Simulation summary

hafnium niobium vanadium oxide HfNbV₂O₈ [#10], +4.5% biaxial strain in (001), no Poisson relaxation by DFT (LDA) -> theoretical E_g 0.0 eV
Sr-Lu-In compound Sr₂LuIn [#225] by DFT-PBEsol -> formation energy -0.1 eV per atom
barium nickel arsenide BaNi₂As₂ [#12], biaxially strained by +1% in the (001) plane by DFT-PBE -> volume per atom 21 Å3/atom
indium aluminum arsenide In₂AlAs₃ [#156] by DFT-PBE -> volume per atom 28 Å3/atom
marcasite-type ruthenium diantimonide, biaxially strained by -0.75% in the (100) plane by PET-OMat-S (machine-learned potential) -> elastic strain energy 1.475 meV atom⁻¹, average of the two in-plane principal stresses (tension taken as positive) -1.467 GPa
potassium silver sulfide K₅AgS₃ [#189], biaxially strained by -3% in the (0001) plane by HSE06@PBE -> theoretical E_g 2.2 eV
GeSSe, 2D form, biaxial strain ε_∥ = +1.6% by DFT-PBEsol (remark: doubtful) -> VBM depth below vacuum 5.8 eV
indium gallium selenide InGaSe₂ [#160] by PBE+D3(BJ) -> formation energy -0.5 eV per atom
TaV2MoCN3 [P3m1] by r2SCAN+rVV10 (remark: doubtful: it includes the strain energy of another functional's geometry) -> formation energy -0.9 eV per atom
CsScSeTe [#69], using the CsAlSeTe cell parameters by DFT-PBEsol -> conduction-band effective mass 0.87 m₀
CaZrTe3 [P63/mmc] by PET-OMat-S (machine-learned potential) -> volume per atom 33 Å3/atom
GeSi₇ [#215] by SCAN -> theoretical smallest direct gap 0.602 eV
Zr₂Ti₂Si₃Ge [#6] by MACE-MPA-0 (machine-learned potential) -> bulk elastic modulus 144 GPa
GeSi₅ [#119], P = 2 GPa by GW (G₀W₀@PBE) -> theoretical smallest direct gap 1.075 eV
barium iron molybdate (Ba₂FeMoO₆) [#123], ordered P4/mmm structure with 33% unlike-atom pairs by DFT-PBEsol -> magnetic moment 0.4 μ_B/atom [experimental value: Ba2FeMoO6 (Fm-3m): saturation moment per atom = 0.37 μB (polycrystal, 8 K, SQUID magnetometry)]
Ti2SiTe6 [C2/m], -2% biaxial strain in the (001) plane by rev-vdW-DF2 -> DOS near E_F (about ±0.2 eV) 0.453 states/eV per atom, average of the two in-plane principal stresses (tension taken as positive) -2.008 GPa